DFT results

1. tetradymite-type Sb₂SeTe₂, substitutional Lu impurity at the Sb site, site fraction 1/14: HSE06+D3 (remark: doubtful) computed maximum bandgap in the neighbourhood of the Fermi energy 0.757 eV, computed HOMO-LUMO gap 0.757 eV; vs measured: undoped Sb2SeTe2 (R-3m): band gap = 0.34 eV (296 K, optical transmission)
2. cesium chromium selenide CsCrSe₂ (R-3m): DSH computed maximum bandgap in the neighbourhood of the Fermi energy 2.090 eV, computed HOMO-LUMO gap 2.090 eV, maximum local spin moment 3.310 μB
3. CaSb₂S₄ (P1), substitutional Bi impurity at the Sb site (site 3 of 4), site fraction 1/8: rev-vdW-DF2 computed maximum bandgap in the neighbourhood of the Fermi energy 1.249 eV, computed HOMO-LUMO gap 1.249 eV
4. Ge₃Si (P2₁/m): HSEsol computed maximum bandgap in the neighbourhood of the Fermi energy 0.558 eV, computed HOMO-LUMO gap 0.558 eV